Within Boltzmann equation in r2SCAN, Mg2SrAs2 (P-3m1, #164) (temperature: 300, grain: 50) is found to have a r2SCAN BTE lattice thermal conductivity at 300 K, averaged over x, y and z of 8.21 W/m·K, a minimum principal component of κph(300 K) from the BTE at the r²SCAN level of 7.90 W/m·K, a lattice thermal conductivity anisotropy ratio κ_max/κ_min at 300 K (BTE, r2SCAN) of 1.06, a mean phonon Γ/ω at 300 K (r2SCAN BTE) of 0.9 %, a fraction of the phonon thermal conductivity carried by interband tunneling at 300 K (r2SCAN BTE) of 1 % and a r2SCAN κph at 300 K for a crystallite size of 50 nm of 4.4 W/m·K.
Within r2SCAN+rVV10, Mg2BaF6 (P4/mmm, #123) is found to have a calculated density of 3.88 g/cm3 and a cohesive energy of the solid of 5.20 eV atom⁻¹.
Experiment gives K0.5Bi0.5TiO3 (alloy, P4mm) an optical gap of 3.01 eV (ceramic, direct, (αhν)^2 plot, UV-visible Tauc plot). Experiment gives K0.5Bi0.5TiO3 (alloy, tetragonal, P4mm) a density of 5.77 g/cm³ (ceramic, 298 K, X-ray density, powder XRD Rietveld). Within HSE06, KBiTi2O6 (C2/m) is found to have a theoretical minimum direct band gap of 3.35 eV and a calculated density of 4.32 g/cm3.
PdMoZr2 (Fm-3m, #225) was studied in r²SCAN, where its magnetic moment per atom equals 0.00 Bohr magnetons per atom.
When GaSe (phase not stated) is measured, the hole mass is 0.5 m_e (density-of-states, approximate value, p-type, Hall constant). Within r2SCAN+rVV10, γ′-GaSe (R-3m, #166) is found to have a mh* along the heaviest direction of 1.51 m_e, a VB1–VB2 splitting at the VBM of 1.38 eV, a minimum energy separation to the next conduction band for states near the CBM of 1.23 eV, a minimum splitting between the top two valence bands near the VBM of 1.30 eV and an average in-plane me* of 0.15 m_e.
PtGeS (R3m, #160) was studied in HSE06, where its theoretical minimum direct band gap equals 1.04 eV.
Within r2SCAN+rVV10, Na6O2(O2) (C2/m) is found to have a calculated density of 2.40 g/cm3 and a cohesive energy of the solid of 3.09 eV atom⁻¹.
In experiments on PbClF (P4/nmm), the optical gap is 4.59 eV (single crystal, transmission edge). matlockite (PbClF) (P4/nmm) was studied in DD-RSH-CAM with spin-orbit coupling, where its theoretical band-gap energy equals 5.10 eV.